Simulation summary

| formula | space group | system | functional | result | experiment |
|---|---|---|---|---|---|
| HfSeTe | - | chlorine incorporated on the tellurium sublattice in a sheet, x_Cl = 14.3% | DFT (PBE) | geometric thickness (center to center of the outermost atoms) 3.402 angstrom; ⟨d⟩ from the doped site to its 3 NNs 2.703 angstrom; relative variation of the area per atom -1.815 % | - |
| ordered SrZr$_{0.5}$Ti$_{0.5}$O$_{3}$ | No. 99 | - | DFT (PBE) | mean electronic dielectric constant ε$_{∞}$ 4.921; long-wavelength refractive index n$_{∞}$ averaged over polarisation directions 2.218; birefringence Δn (n$_{e}$ − n$_{o}$) -0.093 | - |
| FeAl | No. 166 | - | PET-OMat-S (machine-learned potential) | atomic volume 12 Å3/atom | FeAl (Pm-3m): volume = 12.32 Å³/atom (diffraction) |
| Ag2Ni3Sn2 | Cm | - | DFT-LDA | density of states within about 0.2 eV of the Fermi energy 0.634 states/eV per atom | - |